First-principles data

[DFT (LDA)] MgCd3SeTe2S (Pm): volume per atom = 28.7 Å^3/atom
[DFT-r2SCAN] SiGe3N4O2 (P1, no. 1): volume per atom = 13.3 Å^3/atom
[BEEF-vdW] Pb2ZnO2I2 (C2/m, no. 12): volume per atom = 26.5 Å^3/atom
[DFT-HSE06] Ti2CuAl3 (R-3m, no. 166), +0.75% (11-20) biaxial strain: volume per atom = 15.4 Å^3/atom
[DFT-HSE06] GaAl3PAs3 (Pmm2, no. 25): volume per atom = 22.3 Å^3/atom
[HSEsol+SOC] IrSn2 (I4/mcm, no. 140): volume per atom = 19.1 Å^3/atom [experiment: IrSn2 (Fm-3m): volume 21.22 Å³/atom (diffraction)]
[rMS-RPBEl] CaLaIr (I4mm, no. 107): volume per atom = 29.3 Å^3/atom
[r2SCAN+D4+SOC] KMg2Cd2Bi3 (R-3m, no. 166): volume per atom = 32.1 Å^3/atom
[DFT-r2SCAN] Ti8Fe2ZnCd (I4/mmm, no. 139): volume per atom = 15.6 Å^3/atom
[r2SCAN+SOC] Sc2Te (I4/mmm, no. 139), -3% (001) biaxial strain: volume per atom = 21.8 Å^3/atom
[PET-OMAD-S+D3(BJ) (machine-learned potential)] InGaS2 (Cm, no. 8) (remark: doubtful: it relaxed to a cell whose proportions differ from the given one's by over 8%): volume per atom = 19.7 Å^3/atom
[DFT-r2SCAN] ZnAlSbTe (R3m, no. 160), uniaxial [1-100] strain of -1%: volume per atom = 28.9 Å^3/atom
[vdW-DF3-opt2] Hf2Si (P6_3/mmc, no. 194): volume per atom = 18.2 Å^3/atom
[r2SCAN-L] Rh4NiAu (P4/mmm, no. 123): volume per atom = 14.2 Å^3/atom
[optPBE-vdW] K2SnBr4 (C2/m, no. 12) (remark: doubtful: it relaxed to a cell whose proportions differ from the given one's by over 8%): volume per atom = 35.2 Å^3/atom
[DFT (LDA)] Ta2CrRu (Fm-3m, no. 225): volume per atom = 14.5 Å^3/atom
[MACE-MPA-0 (machine-learned potential)] WRh4 (I4/mmm, no. 139): volume per atom = 14.5 Å^3/atom
[DFT-r2SCAN] Nb2Cr3Mo (R-3m), -0.5% biaxial strain in the (0001) plane: volume per atom = 14.6 Å^3/atom
[vdW-DF2] Li2MgSnTe4 (P2/m, no. 10): volume per atom = 30.0 Å^3/atom
[r2SCAN+SOC] TaRu3Al2 (P4/mmm, no. 123): volume per atom = 14.2 Å^3/atom
[DFT (LDA)] Cu2HgZrSe2Te2 (Fmm2, no. 42), -1% (100) biaxial strain: volume per atom = 25.5 Å^3/atom
[DFT-r2SCAN] MgCdZnO3 (P3m1, no. 156): volume per atom = 13.3 Å^3/atom
[DFT-r2SCAN] Sr2Ca2Bi2S (I4/mmm, no. 139), uniaxial [001] strain of -3%: volume per atom = 33.3 Å^3/atom
[PET-OMat-S (machine-learned potential)] Ag2CdSiSeTe3 (Cm), -2.4% biaxial strain in the (100) plane: volume per atom = 30.0 Å^3/atom